tetragonal VSb2 (I4/mcm), (101) slab, slab thickness = 10.5 Å / DFT-PBEsol / computed bandgap energy: 0.00 eV
cubic KRbAgAlF6 (F-43m), neutral K vacancy defect, 40-atom cell, chemical potentials of the pure elements / SevenNet-l3i5 (machine-learned potential) / formation energy E_f: 4.20 eV
rhombohedral Nb2CN (R-3m), Ti on the Nb site, dopant: Ti, 25% / DFT-PBE / electronic density of states near the Fermi level (within about 0.4 eV): 0.357 states/eV per atom
cubic perovskite CaSnO3 (Pm-3m) / DFT-PBEsol / G_VRH: 87.13 GPa / isotropic Young's modulus in the Voigt–Reuss–Hill (VRH) scheme: 221.6 GPa / elastic constant C11: 320.7 GPa / elastic constant C12: 81.96 GPa / elastic constant C44: 70.44 GPa / Poisson's ratio νH in the Hill approximation: 0.271 [measured: CaSnO3 (Pnma): shear modulus = 88 GPa (powder, ultrasonic interferometry)]
tetragonal SnCuO2 (P4mm), Cd on the Cu site, substitution level 1/8 / PBE+D3(BJ) / lattice parameter a: 3.845 Å / c lattice constant: 4.248 Å / ⟨d⟩ from the doped site to its 4 NNs: 2.314 Å / relative variation of the volume per atom: 2.680 %
tetragonal BaCu2O2 (I4_1/amd) / SevenNet-l3i5 (machine-learned potential) / formation enthalpy: -1.34 eV atom⁻¹
monoclinic ZrO2, (010) slab, slab thickness = 10.5 Å / vdW-DF-cx / E_surf: 2.73 J m⁻² [measured: ZrO2 (monoclinic, P21/c): mean surface energy = 3.4 J/m² (surface enthalpy, anhydrous surface, averaged over facets, calorimetry on nanoparticles)]
perovskite KZnF3 (Pm-3m) / PET-MAD-S 1.6 (machine-learned potential) / V/N: 13.2 Å³/atom [measured: volume = 13.29 Å³/atom (diffraction)]
tetragonal Ta2WRu (P4/mmm), (110) slab, slab thickness = 11.2 Å / DFT-PBE / electronic density of states near the Fermi level (within about 0.2 eV): 0.746 states/eV per atom
rhombohedral InGaNAs (R3m), (11-20) slab, slab thickness = 5.6 Å / DFT-PBE (remark: doubtful: the cell's symmetry or starting geometry may have kept it from a lower structure) / E_surf: 0.15 J m⁻²
rhombohedral ordered Sc0.5Al0.5N (R3m), (11-20) slab, slab thickness = 8.1 Å / vdW-DF-cx / E_vac − E_CBM: 2.03 eV
TiHfCN (I-4m2) / DFT-PBEsol / electronic density of states near the Fermi level (within about 0.4 eV): 0.280 states/eV per atom
rhombohedral In4NP2As (R3m), (11-20) slab, slab thickness = 4.1 Å / DFT (LDA) (remark: doubtful: it includes the strain energy of another functional's geometry) / E_surf: 0.54 J m⁻²
rhombohedral BaCP2 (R-3m), (10-10) slab, slab thickness = 6.0 Å / HSE06@PBE / E_vac − E_VBM: 3.75 eV
monoclinic Si6CGe5 (Cm), Al on the Si site (site 3 of 6), substitution level 1/18 / PET-OMat-S (machine-learned potential) / substitution energy: 0.24 eV
cubic Lu2AgTl (Fm-3m) / r2SCAN+D4 / electronic density of states near the Fermi level (within about 0.4 eV): 0.565 states/eV per atom